MnFe2CoNi8 (Pmm2), -1.2% uniaxial strain along [010]; PET-OMat-S (machine-learned potential); volume: 11.1 Å³/atom
fcc Ir (Fm-3m); optB88-vdW; volume: 14.6 Å³/atom; vs experiment: volume = 14.15 Å³/atom (diffraction)
β′-AgZn, -2% biaxial strain in the (001) plane; r2SCAN; volume: 15.4 Å³/atom; vs experiment: unstrained AgZn (Pm-3m): volume = 15.72 Å³/atom (diffraction)
half-Heusler ScNiSb (F-43m); r2SCAN; volume: 18.7 Å³/atom